Simulation summary

| Formula | Space group | System | experiment | Theory | Remark | Result |
|---|---|---|---|---|---|---|
| MnAu5 | Pmmn | - | - | PBEsol | - | density of states N(E) averaged over approximately E_F ± 0.4 eV 0.385 states/eV per atom; spin polarization ratio near the Fermi energy -29.20 %; maximum spin magnetic moment on a single atom 3.958 μ_B |
| CoPtBr6 | C2/m | AFM, alternating (010) planes | - | r2SCAN | - | maximum spin magnetic moment on a single atom 2.565 μ_B |
| NiCo2Ge2 | P4/mbm | under 10 GPa | - | SG4 | - | mean atomic volume 11 Å^3/atom |
| PbBiAsO5 | P-1 | - | - | r2SCAN | - | bulk modulus 34 GPa |
| sodium bismuth sulfide | Cm | - | - | PET-OMAD-S (machine-learned potential) | - | isotropic shear modulus μ (Hill approximation) 19.01 GPa; Hill Young's modulus E_H 48.31 GPa; largest normal-mode wavenumber at the simulation cell's Brillouin-zone center 275.4 cm-1; energy per atom referenced to the R3m-ordered phase with 40% unlike pairs 72.16 meV atom⁻¹; ν (Hill average) 0.271; longitudinal wave velocity of the polycrystalline aggregate 3.404 km/s |
| cotunnite-type stannous chloride | Pnma | Pnma symmetry before optimization | a = 7.793, b = 4.43, c = 9.207 Å (diffraction, on the paper's own axes), density 3.95 g/cm³ (given as specific gravity) | r2SCAN+rVV10 | - | cell parameter a 7.802 Å; unit-cell edge length b 4.324 Å; cell length c 9.268 Å; density 4.028 g/cm^3; mean nearest-neighbour distance 2.679 Å; smallest separation between any tin atom and another atom 2.644 Å |
| CoPdNi | Imm2 | +1.6% biaxial strain in the (001) plane, other dimensions held | - | PBEsol | - | net magnetization 0.9 μB per atom |
| Mo2CAs | Pmm2 | - | - | MACE-MPA-0 (machine-learned potential) | doubtful: it relaxed to a cell whose proportions differ from the given one's by over 8% | isotropic shear modulus μ (Hill approximation) 53.57 GPa; Hill Young's modulus E_H 148.6 GPa; ν (Hill average) 0.387; longitudinal wave velocity of the polycrystalline aggregate 5.761 km/s; v_t (polycrystal) 2.477 km/s; elastic-constant Debye temperature T_D 352.1 K |
| YbSe | Pm-3m | - | YbSe (Fm-3m): volume 26.09 Å³/atom (diffraction) | SevenNet-l3i5 (machine-learned potential) | - | mean atomic volume 23 Å^3/atom |
| TiVSTe3 | P3m1 | - | - | PBEsol+DMFT | - | calculated energy gap 0.0 eV |
| Cs3SbO4 | Imm2 | - | - | HSE06+BSE | - | lowest direct exciton binding energy 1.655 eV; lowest bright exciton energy 3.353 eV; real part of the complex refractive index at 589 nm with excitonic effects 1.813 |
| A-type Eu2O3 | P-3m1 | - | - | HSE06 | - | net magnetization 2.4 μB per atom |
| ZrTiVN3 | P3m1 | - | - | SCAN+rVV10 | - | density of states N(E) averaged over approximately E_F ± 0.2 eV 0.505 states/eV per atom |
| Nb3TiC2Ge2 | P3m1 | - | - | r2SCAN | - | elastic stiffness c33 290.2 GPa; elastic stiffness c44 157.5 GPa; ν (Hill average) 0.297; longitudinal wave velocity of the polycrystalline aggregate 6.540 km/s; v_t (polycrystal) 3.516 km/s; elastic-constant Debye temperature T_D 483.9 K |
| uranium diarsenide | Pnma | - | UAs2 (P4/nmm): volume 21.15 Å³/atom (diffraction) | SevenNet-0 (machine-learned potential) | - | mean atomic volume 21 Å^3/atom |
| NbMoTi2O8 | C222 | biaxially strained by -4.5% in the (001) plane | - | PBEsol | doubtful | mean atomic volume 11 Å^3/atom |
| Nb5MoCo4 | P4/mmm | - | - | WC | - | density of states N(E) averaged over approximately E_F ± 0.2 eV 1.130 states/eV per atom |
| AuCu3Sn4 | C2/m | biaxially strained by -1.6% in the (100) plane | - | r2SCAN | - | density of states N(E) averaged over approximately E_F ± 0.2 eV 0.303 states/eV per atom; strain energy 5.888 meV atom⁻¹; mean in-plane stress σ_∥ (positive = tensile) -2.880 GPa |
| MgPt4PdSb | P4/mmm | biaxially strained by -0.75% in the (001) plane | - | PBEsol | - | density of states N(E) averaged over approximately E_F ± 0.2 eV 0.370 states/eV per atom; strain energy 1.592 meV atom⁻¹; mean in-plane stress σ_∥ (positive = tensile) -1.741 GPa |
| TaMo2 | P63/mmc | - | - | HSE06 | - | density of states N(E) averaged over approximately E_F ± 0.4 eV 0.652 states/eV per atom |
| SiC2N4 | Pn-3m | biaxially strained by +2% in the (001) plane | - | WC | - | strain energy -0.519 meV atom⁻¹; mean in-plane stress σ_∥ (positive = tensile) -0.210 GPa |
| V2Ir3Cd | P4/mmm | - | - | PBEsol | - | density of states N(E) averaged over approximately E_F ± 0.2 eV 0.946 states/eV per atom |
| sodium yttrium chloride | R-3 | - | - | HSE06+BSE | - | lowest direct exciton binding energy 2.062 eV; lowest bright exciton energy 5.204 eV; real part of the complex refractive index at 589 nm with excitonic effects 1.784 |
| LiLuNiPb | F-43m | biaxially strained by +1.5% in the (001) plane | - | MS-B86bl | doubtful: the gap is so narrow that the bands may be inverted | direction-averaged hole mass m_h (harmonic mean) 0.214 m0 |